Simulation summary

Calculations on Na5Al3F14 (P4/mnc) with MACE-MPA-0 (a learned potential that was trained on PBE), at its own relaxed structure and not DFT's yield a volume of 12.3 Å³ per atom. Experimentally, it has a volume of 11.63 Å³/atom (diffraction).
With DFT-PBE, we obtain for palladium cobaltate delafossite a B0 of 202 GPa. Experiment gives it a bulk modulus of 224 GPa (delafossite, 3rd-order Birch-Murnaghan fit, high-pressure XRD).
With DFT-PBE, we obtain for olivine lithium nickel phosphate (remark: the highest of several in any direction) a νLO(Γ) of 1105 cm-1.
With AM05, we obtain for hexagonal perovskite Ba5Nb4O15 a volume of 14.2 Å³ per atom. Experiment gives Ba5Nb4O15 (P-3m1) a volume of 14.28 Å³/atom (298 K, diffraction).
With r2SCAN+D3, we obtain for C14 ZrAl2 (P63/mmc) an a-axis lattice constant of 5.256 angstrom and a lattice constant c of 8.682 angstrom. In experiments on ZrAl2 (P63/mmc), a = 5.282, c = 8.748 Å (Zn2Mg type).
With rVV10, we obtain for rock-salt europium selenide a site-resolved spin magnetic moment of Eu of 6.75 μ_B. When it is measured, the ordered moment is 6.96 μB (NaCl type, for Eu, extrapolated to 0 K).
With revTPSS, we obtain for γ-copper(I) iodide (F-43m) a calculated bandgap of 1.31 eV. Measurements on CuI (F-43m) find a band gap of 2.95 eV (298 K).
With r2SCANh, we obtain for zirconium silicon sulfide (P4/nmm) a Debye temperature of 576 K.
With PBE+D3, we obtain for orthorhombic tungsten ditelluride a net magnetic moment μ of 0.00 μB per atom.
With r2SCAN with independent particles and HSE06's gap, at long wavelengths, we obtain for cubic barium stannate (Pm-3m) (structure relaxed at the r²SCAN level) a refractive index of 2.00 and a birefringence magnitude of 0.000. As measured, it has a refractive index of 2.35 (single crystal, at 355 nm, melt-grown, ellipsometry).
Calculations on perovskite potassium zinc fluoride with SCAN yield a stiffness matrix element C33 of 160 GPa, a stiffness matrix element C44 of 35.4 GPa and a stiffness matrix element C66 of 35.4 GPa. Measurements on it find a C44 of 38.1 GPa.
With PBE+U, we obtain for Pb3BiV3O12 (Cc) an a-axis lattice constant of 10.994 angstrom, a b of 15.556 angstrom, a lattice constant c of 9.507 angstrom and a β of 125.33 degrees.
With r2SCAN+D4, we obtain for sylvanite AgAuTe4 a volume of 28.7 Å³ per atom. As measured, AgAuTe4 (P2/c) has a volume of 27.76 Å³/atom (diffraction).
Calculations on OsO4 (C2/c) with r2SCAN+rVV10 yield an enthalpy of formation of -1.02 eV/atom. In experiments on it, the formation enthalpy is -394.1 kJ/mol.
Calculations on defect chalcopyrite mercury gallium selenide (I-4) with HSE06+D3 yield a calculated smallest direct gap of 1.97 eV. In the lab, HgGa2Se4 (I-4) shows a smallest direct gap of 1.95 eV (thiogallate, 300 K, optical).
Calculations on ottemannite tin sesquisulfide (Pnma) with PBE0 yield an a-axis lattice constant of 9.223 angstrom, a b of 3.742 angstrom and a lattice constant c of 14.625 angstrom. In experiments on Sn2S3 (Pnma), a = 8.864, b = 3.747, c = 14.02 Å (diffraction, on the paper's own axes).
With rev-vdW-DF2, we obtain for Na2CdGe2Se6 (Cc) an enthalpy of formation of -0.58 eV/atom.
With DFT-r2SCAN, we obtain for RuO2 (Pa-3) an a-axis lattice constant of 4.850 angstrom. Experimentally, it has a = 4.859 Å (time-of-flight neutron powder diffraction).
Calculations on A15 trimolybdenum silicide with AM05 yield a stiffness matrix element C33 of 514 GPa, a stiffness matrix element C44 of 124 GPa and a stiffness matrix element C66 of 124 GPa. In the lab, it shows a C44 of 130 GPa (single crystal, nanoindentation).
With r2SCAN0, we obtain for pyrite-type nickel disulfide (Pa-3) an a-axis lattice constant of 5.765 angstrom. In the lab, it shows a = 5.67 Å (pyrite type).
Calculations on NaCl-type silver fluoride with revPBE+D3 yield an a-axis lattice constant of 4.992 angstrom. As measured, it has a = 4.92 Å (cF8).
Calculations on Ni4B3 (Pnma) with DFT-r2SCAN yield an energy of cohesion of 5.57 eV/atom.
With vdW-DF2, we obtain for spinel zinc cobaltite an a-axis lattice constant of 8.325 angstrom. In experiments on ZnCo2O4 (Fd-3m), a = 8.124 Å (spinel).
Calculations on KEuGeS4 (P21) with RPBE yield a net magnetic moment μ of 0.86 μB per atom.
Calculations on Rb2CuVS4 (Fddd) with DFT-r2SCAN yield an a-axis lattice constant of 5.430 angstrom, a b of 13.482 angstrom and a lattice constant c of 23.680 angstrom. When it is measured, a = 5.448, b = 13.31, c = 23.431 Å (X-ray diffraction, on the paper's own axes).
Calculations on 2H-tungsten diselenide (P63/mmc) with DFT-HSE06 yield an enthalpy of formation of -0.63 eV/atom. Experiment gives it a formation enthalpy of -185.3 kJ/mol (298 K).
With BEEF-vdW, we obtain for Mn3Sn (P63/mmc) a longitudinal sound speed cl of 4.29 km/s, a transverse sound velocity vt of 2.64 km/s and a Debye temperature of 348 K.
With PBE0, we obtain for Na6Si3OS8 (P21/c) an a-axis lattice constant of 6.837 angstrom, a b of 14.394 angstrom, a lattice constant c of 17.575 angstrom and a β of 111.62 degrees.
With DFT-HSE06, we obtain for cesium thiocyanate (Pnma) a calculated bandgap of 5.43 eV.
With MACE-MPA-0 (a learned potential that was trained on PBE), at its own relaxed structure and not DFT's, we obtain for Cr5Si3 (I4/mcm) an enthalpy of formation of -0.31 eV/atom. Measurements on it find a formation enthalpy of -0.2737 eV/atom (tetragonal, 298 K).
Calculations on GdScO3 (Pnma) with B3LYP yield an a-axis lattice constant of 5.783 angstrom, a b of 8.024 angstrom and a lattice constant c of 5.523 angstrom. Experimentally, GdScO3 (Pnma) has a = 5.745, b = 7.931, c = 5.481 Å (orthorhombic perovskite, Pnma setting, powder X-ray diffraction, on the paper's own axes).
With revPBE, we obtain for ilmenite-type nickel titanate (remark: of the electrons alone, at long wavelengths) a refractive index of 2.81 and a birefringence magnitude of 0.151.